Within DFT-PBE, Ti₂ZnSi (titanium zinc silicide) (Pmmm, no. 47) is found to have a cell volume per atom of 15 Å³/atom.

Within r2SCAN+D3(BJ)-ATM, In₄TeSeS₂ (P3m1, no. 156) is found to have a cell volume per atom of 30 Å³/atom.

MgZn₂Te₃ (magnesium zinc telluride) (P3m1, no. 156) was studied in SevenNet-0 (machine-learned potential), where its cell volume per atom equals 31 Å³/atom.

Measurements on HfSi (Pnma) find a volume of 16.97 Å³/atom (diffraction). Within DFT-PBEsol, FeB-type HfSi (Pnma, no. 62) is found to have a cell volume per atom of 17 Å³/atom.

Experiment gives Ag2BaGeSe4 (I222) a volume of 26.44 Å³/atom (diffraction). Ag₂BaGeSe₄ (I222, no. 23) was studied in r2SCAN+D3(BJ)-ATM, where its cell volume per atom equals 27 Å³/atom.

WIrO₄ (tungsten iridium oxide) (Cmmm, no. 65) was studied in DFT-PBE, where its cell volume per atom equals 11 Å³/atom.

Sc₂PCl₃ (P4/mmm, no. 123) was studied in DFT-PBE, where its cell volume per atom equals 23 Å³/atom.

Within DFT (r2SCAN), ordered ZnTe₀.₇₅S₀.₂₅ (P-43m, no. 215) is found to have a cell volume per atom of 26 Å³/atom.

Within PET-OMat-S (machine-learned potential), intermetallic YAg₂ (I4/mmm, no. 139) is found to have a cell volume per atom of 22 Å³/atom.

Measurements on PbSe (Fm-3m) find a volume of 28.67 Å³/atom (298 K, diffraction). clausthalite (PbSe) was studied in PW91, where its cell volume per atom equals 30 Å³/atom.

In the lab, Na3SbS4 (P-421c) shows a volume of 23.39 Å³/atom (diffraction). Within SevenNet-l3i5 (machine-learned potential), Na₃SbS₄ (I-43m, no. 217) is found to have a cell volume per atom of 24 Å³/atom.

Within PET-MAD-S 1.6+D3(BJ) (machine-learned potential), ZrTe₅ (zirconium telluride) (Cmcm, no. 63) is found to have a cell volume per atom of 33 Å³/atom.

Experimentally, Tl2O (R-3m) has a volume of 22.51 Å³/atom (diffraction). Tl₂O (thallium oxide) (R-3m, no. 166) was studied in PBE+D3(BJ), where its cell volume per atom equals 23 Å³/atom.

Within DFT (r2SCAN), SnSi3Ge4 (Fmm2) is found to have a cell volume per atom of 23 Å³/atom.

Experimentally, ZnSiO3 (C2/c) has a volume of 11.05 Å³/atom (diffraction). Within DFT-PBEsol, ZnSiO₃ (C2/m, no. 12) is found to have a cell volume per atom of 9 Å³/atom.

Within PBE+D3(BJ), K₂BaSnO₄ (potassium barium tin oxide) (P-1, no. 2) is found to have a cell volume per atom of 17 Å³/atom.

Cr8CN3 (C222) was studied in DFT-PBEsol, where its cell volume per atom equals 9 Å³/atom.

When CaCN2 (R-3m) is measured, the volume is 14.54 Å³/atom (diffraction). Within DFT-PBEsol, CaCN2 (C2/m) is found to have a cell volume per atom of 14 Å³/atom.

Within DFT (LDA), Tl₂PbGeTe₂ (R3m, no. 160) is found to have a cell volume per atom of 34 Å³/atom.

Within SevenNet-l3i5 (machine-learned potential), MgZnSi2N4 (P2/m) is found to have a cell volume per atom of 9 Å³/atom.

wurtzite SnC was studied in MACE-MPA-0 (machine-learned potential), where its cell volume per atom equals 16 Å³/atom.

ordered Hf₀.₅Zr₀.₅N (Pmmn, no. 59) was studied in DFT-PBEsol, where its cell volume per atom equals 12 Å³/atom.

Within PBE+D3(BJ), In4Te2SeS (Pm) is found to have a cell volume per atom of 32 Å³/atom.

Within DFT-PBEsol, Ge₂CSi₃N₈ (Pm, no. 6) is found to have a cell volume per atom of 10 Å³/atom.

SrBaRhO4 (I4mm) was studied in DFT-PBE (remark: doubtful), where its cell volume per atom equals 15 Å³/atom.

GeC₃Si₆ (Cm, no. 8) was studied in DFT-PBE, where its cell volume per atom equals 14 Å³/atom.

Within PET-OMat-S (machine-learned potential), TaTiRu2 (P4/mmm) is found to have a cell volume per atom of 15 Å³/atom.

Al3GaO6 (Cm) was studied in DFT-PBE, where its cell volume per atom equals 10 Å³/atom.

Cd₂HfTiO₆ (cadmium hafnium titanium oxide) (R3, no. 146) was studied in vdW-DF2, where its cell volume per atom equals 13 Å³/atom.

intermetallic Ti₂Cu (I4/mmm, no. 139) was studied in DFT (r2SCAN), where its cell volume per atom equals 15 Å³/atom.

Be10ZnCdO12 (P1) was studied in MACE-MPA-0 (machine-learned potential), where its cell volume per atom equals 8 Å³/atom.

Within DFT-PBEsol, ScInN2 (R-3m) is found to have a cell volume per atom of 12 Å³/atom.